* Sc-Ni compound Sc2Ni (space group #140): DFT (PBE) mean atomic volume 19.2 Å³/atom
* millerite (NiS) (space group R3m): DFT (PBE) crystallographic density Dx 5.44 g/cm^3, energy relative to the most stable decomposition products 9 meV atom⁻¹, atomisation energy per atom 4.28 eV per atom, electronic density of states at the Fermi level N(EF) 0.51 per eV per atom [experiment: density 5.5 g/cm³ (rhombohedral), cohesive energy 4.12 eV per atom (millerite)]
* Nb3Cl7 (niobium chloride) (space group #8): r²SCAN+rVV10 crystallographic density Dx 3.66 g/cm^3, energy relative to the most stable decomposition products 77 meV atom⁻¹, atomisation energy per atom 4.48 eV per atom [experiment: Nb3Cl7 (Cmce): density 3.78 g/cm³]
* Ti-Hg compound TiHg (space group #123): r2SCAN meta-GGA K0 115 GPa
* L12 Fe3Ga (space group Pm-3m), transition: Curie: PBE force theorem, Monte Carlo TC (magnetic force theorem) 1350 K [experiment: Fe3Ga (Fm-3m): Curie temperature 720 K]
* Ag4Al2Si3O10 (space group #25): r2SCAN meta-GGA mean atomic volume 17.3 Å³/atom
* RbBr5 (rubidium bromide) (space group #139): r²SCAN+rVV10 crystallographic density Dx 3.43 g/cm^3, atomisation energy per atom 2.01 eV per atom
* KCu4SnSe4 (potassium copper tin selenide) (space group #123): r2SCAN meta-GGA mean atomic volume 20.4 Å³/atom
* Rb2AgCuF6 (rubidium silver copper fluoride) (space group #127): r2SCAN meta-GGA net magnetization 0.00 Bohr magnetons per atom
* Rb2Ti3F14 (rubidium titanium fluoride) (space group #174): r²SCAN+U E_form -3.52 eV per atom
* La2Se3 (space group Pnma): HSE06 hybrid DFT net magnetization 0.00 Bohr magnetons per atom
* Ac2NiTcO6 (space group P4/mmm), double counting: following, kelvin: 600: PBEsol+DMFT at 600 K with no U on the anions relative DMFT spectral weight of the magnetic ions at the poorer gap edge (taken as 0 for no gap or a gap set by a wide band) 0.0 %
* Lu4CO2Se2 (space group #166): rev-vdW-DF2 mean atomic volume 17.3 Å³/atom
* U4ON3 (space group #166): r2SCAN meta-GGA largest site-resolved magnetic moment 1.67 μB, saturation magnetization 0.00 T, abs(P(EF)) 0.0 %, energetic preference for ferromagnetism over the lowest-lying alternative ordering -15 meV per magnetic atom
* LiV2O5 (lithium vanadium oxide) (space group #8): r²SCAN+U mean atomic volume 11.2 Å³/atom [experiment: LiV2O5 (Cmcm): volume 12.53 Å³/atom (diffraction)]
* RbKAu2Te2 (rubidium potassium gold telluride) (space group #164): HSE06 with spin-orbit coupling HSE06 energy gap without minus with spin-orbit interaction 0.00 eV
* TaNbB4 (tantalum niobium boride) (space group #191): DFT (PBE) crystallographic density Dx 9.48 g/cm^3, energy relative to the most stable decomposition products -3 meV atom⁻¹, atomisation energy per atom 7.38 eV per atom, electronic density of states at the Fermi level N(EF) 0.34 per eV per atom
* Gd3Ni (space group Pnma): DFT (PBE) net magnetization 0.00 Bohr magnetons per atom
* Cs2CdVF6 (cesium cadmium vanadium fluoride) (space group #225): r²SCAN+U (remark: the magnetic order is undecided) largest site-resolved magnetic moment 2.31 μB, saturation magnetization 0.21 T, energetic preference for ferromagnetism over the lowest-lying alternative ordering 0.0 meV per magnetic atom
* CsMnGaF6 (space group Imma): a study of an altermagnet's splitting in HSE06 (with r²SCAN+U's k-mesh correction) HSE06-calculated average altermagnetic (AM) splitting of opposite-spin bands 0.010 eV
* BaCeW2N6 (space group Amm2): HSE06 hybrid DFT calculated minimum direct energy gap 1.13 eV
* WOCl3 (space group #44): r²SCAN+rVV10 net magnetization 0.00 Bohr magnetons per atom
* La2Al3I12Cl3 (space group #4): r2SCAN meta-GGA mean atomic volume 66.8 Å³/atom
* B2Te2O7 (space group C2): HSE06 hybrid DFT calculated minimum direct energy gap 5.25 eV